First-principles data

* TiVO4 (space group No. 26), cell parameters taken from NbVO4: LDA density of states within about 0.4 eV of the Fermi energy 0.440 states/eV per atom, DOS spin polarization near E_F 76.41 %, largest local magnetic moment (spin contribution) 0.934 μB
* NaCa2Ga4 (space group No. 71), under biaxial strain of -2.25% in the (100) plane, other dimensions fixed: vdW-DF-cx density of states within about 0.2 eV of the Fermi energy 0.444 states/eV per atom
* C28H26N4S4 (space group P-1): r²SCAN+D3(BJ) mean atomic volume 10.1 Å3/atom; vs observed: volume 10.55 Å³/atom (133 K, diffraction)
* CaSc2FeO6 (space group No. 148): r2SCAN (remark: doubtful) density of states within about 0.2 eV of the Fermi energy 0.454 states/eV per atom, DOS spin polarization near E_F 100 %
* WAu4 (space group No. 139): r²SCAN+D3(BJ)+SOC mean atomic volume 16.6 Å3/atom
* Ba2RhPdSn4 (space group No. 38), +3% (100) biaxial strain: r2SCAN longest center-to-vertex distance in the Pd coordination polyhedron 2.796 angstrom, strain perpendicular to the (100) plane -3.047 %
* Cu3ZnAl2 (space group No. 123): LDA density of states within about 0.2 eV of the Fermi energy 0.221 states/eV per atom
* LaRhPdSbAs (space group No. 129), -3% (001) biaxial strain: r²SCAN+rVV10 (remark: doubtful) density of states within about 0.2 eV of the Fermi energy 0.396 states/eV per atom
* Nb5MoSn2 (space group P-4m2): r2SCAN mean atomic volume 18.2 Å3/atom
* Fe7Pd9 (space group No. 139), -0.5% (110) biaxial strain: PBEsol (remark: not the ground state) mean atomic volume 13.4 Å3/atom
* NbMoSnC (space group No. 164): rev-vdW-DF2 density of states within about 0.2 eV of the Fermi energy 0.578 states/eV per atom
* NbSi2C3 (space group P3m1): SevenNet-0 (machine-learned potential) mean atomic volume 11.7 Å3/atom
* ZrMoSi2C4 (space group No. 156), P3m1 configuration, 40% heteroatomic pairs: mBEEF (remark: doubtful: the average over energy may be far from the value at the Fermi level itself, and can even change the other way) density of states within about 0.4 eV of the Fermi energy 0.343 states/eV per atom
* Mn2S3 (space group No. 167): HSEsol calculated bandgap 0.00 eV
* Co2GaGe (space group Fm-3m), on the lattice of Co2AlGe: r2SCAN average nearest-neighbour interatomic distance 2.461 angstrom, mean bond length between the Ga site and its 8 nearest neighbours 2.461 angstrom
* CoAsS3 (space group No. 12): rev-vdW-DF2 calculated bandgap 0.00 eV